{"formula": "NdNi4Cu", "sg": "Cmmm", "case": "-0.75% biaxial strain in the (001) plane", "xc": "PBEsol", "lattice constant a [Å]": 4.790, "lattice constant b [Å]": 8.406, "lattice constant c [Å]": 3.968, "density [g/cm³]": 9.198, "mean distance to the nearest neighbour [Å]": 2.461, "longest distance from Nd to its first shell of neighbours [Å]": 3.128}
{"formula": "TaNiGa", "sg": "P6̄2m", "xc": "r²SCAN", "lattice constant a [Å]": 6.294, "lattice constant c [Å]": 3.690, "density [g/cm³]": 12.18, "mean distance to the nearest neighbour [Å]": 2.466, "shortest distance from Ga to its first shell of neighbours [Å]": 2.388, "longest distance from Ga to its first shell of neighbours [Å]": 2.440}
{"formula": "TaCu₅", "sg": "P6̄2m", "xc": "BEEF-vdW", "volume [Å³/atom]": 13.3}
{"formula": "CO₂", "sg": "Pbcn", "measured": "CO2 (Pa-3): volume = 14.82 Å³/atom (150 K, diffraction)", "xc": "BEEF-vdW", "volume [Å³/atom]": 16.3}
{"formula": "Sr4MgZn3", "sg": "I4/mmm", "xc": "PBEsol", "density of states within about 0.4 eV of the Fermi level [states/eV per atom]": 0.747, "energy relative to the P4/mmm order [meV/atom]": -4.209}
{"formula": "K₄Li₂AlGaP₄", "sg": "I222", "case": "(001) plane strained biaxially by -1.5%", "xc": "r²SCAN", "electron effective mass [m_e]": 0.72}
{"formula": "Sc2MnCuAl4", "sg": "Amm2", "xc": "v2-sregTM", "magnetic moment [μB/atom]": 0.26}
{"formula": "InAl₄As₄Sb", "sg": "R3m", "case": "(0001) plane strained biaxially by +0.5%", "xc": "HSE06", "volume [Å³/atom]": 25.4}